Simulation summary

PBE0@PBE run on WMoSe4 in P-6m2, +1.2% shear strain between [1-100] and [11-20] finished: theoretical smallest direct gap = 2.646 eV [expt.: unstrained WMoSe4 (alloy, P63/mmc): smallest direct gap 1.6 eV (80 K, reflectance)]
PET-OMAD-S (machine-learned potential) run on L12 PdCu3 in Pm-3m, +2% biaxial strain in the (111) plane, other dimensions held finished: lowest optical phonon at the zone centre (negative if imaginary) = 126.4 cm⁻¹
WC run on CuAgB₂H₈ in P3m1 (remark: doubtful: it includes the strain energy of another functional's geometry) finished: formation energy = 0.12 eV per atom
r2SCAN meta-GGA run on ordered ZnSe₀.₈Te₀.₂ in I4̄m2, +1.5% shear deformation between [110] and [001] finished: hole mass (harmonic mean over directions) = 0.295 m_e, energy relative to the unstrained cell = 0.611 meV/atom, shear stress = 0.577 GPa
DFT (PBEsol) run on ScCoO₃ in P6₃/mmc, pressure: 3 GPa finished: volume = 10.3 Å³ per atom
rev-vdW-DF2 run on ZrH4 in C2/c finished: shortest distance from Zr to another atom = 1.852 Å
BLYP+U run on ordered AuAlSe₁.₅Te₀.₅ in C2 finished: hole mass (harmonic mean over directions) = 0.384 m_e
PBE+D3(BJ) run on ordered FeS₀.₇₅Te₀.₂₅ in P4mm, +1% biaxial strain parallel to (001) finished: volume = 16.8 Å³ per atom
LAK run on Pb2HfTiO6 in R3m finished: hole mass (harmonic mean over directions) = 0.701 m_e
r2SCAN+D3(BJ) run on wurtzite boron arsenide in P6₃mc finished: volume = 13.5 Å³ per atom [expt.: BAs (F-43m): volume 13.63 Å³/atom (diffraction)]
DFT (PBEsol) run on ordered CdSe₀.₅S₀.₅ in P6₃mc finished: lowest optical phonon at the zone centre (negative if imaginary) = 27.66 cm⁻¹
DFT (PBE) run on ordered Mg₀.₂Cd₀.₄Zn₀.₄O in C2/m finished: volume = 11.6 Å³ per atom
DFT (PBEsol) run on CoAl₃ in Pm3̄m, uniaxial strain ∥ [111]: +1.5% finished: lowest optical phonon at the zone centre (negative if imaginary) = 128.3 cm⁻¹
DFT (PBE) run on Ti₄Ir₇Co in C2/m finished: density of states within about 0.4 eV of the Fermi level = 1.239 states/eV per atom
PBE+D3(BJ) run on ordered In₀.₂₅Ga₀.₇₅Te in P3m1, -2% biaxial strain parallel to (0001) finished: energy relative to the unstrained cell = 6.652 meV/atom, mean in-plane stress, positive in tension = -1.723 GPa
rVV10 run on WMoTe4 in P21/m, +1.2% biaxial strain in the (001) plane finished: lattice constant a = 6.465 Å, lattice constant b = 3.604 Å, lattice constant c = 13.97 Å, density = 8.066 g/cm³, mean distance to the nearest neighbour = 2.789 Å, shortest distance from Te to its first shell of neighbours = 2.743 Å
rigid-ion Morse (force field) run on zirconium dioxide (ZrO₂) in P4₂/nmc (remark: doubtful: this method may have relaxed the cell to another structure than the given one; without LO-TO splitting) finished: highest zone-center phonon frequency = 714 cm⁻¹ [expt.: highest zone-centre phonon 648 cm⁻¹ (tetragonal, powder, Raman spectroscopy)]
DFT-LDA run on AlB2As3 in P-3m1, at 4.5 GPa finished: density of states within about 0.4 eV of the Fermi level = 0.335 states/eV per atom
PET-OMat-S (machine-learned potential) run on ZrMn₆Al₃As₃ in P6̄m2 finished: bulk modulus = 137 GPa
DFT-LDA run on Pb₂FeI₆ in Fm3̄m finished: volume = 30.4 Å³ per atom
DFT (PBE) run on Sc₄Mn₂Al₂Sn₃ in Ibam finished: largest spin moment on one atom = 3.230 μB
DFT (PBEsol) run on InBAlAs₃ in Imm2 finished: volume = 21.1 Å³ per atom
r2SCAN meta-GGA run on anatase hafnia finished: mean electron effective mass = 0.61 electron masses
PBE+D3(BJ) run on SbAlSe2Te in R3m (remark: doubtful: the gap is so narrow that the bands may be inverted) finished: mean electron effective mass = 0.23 electron masses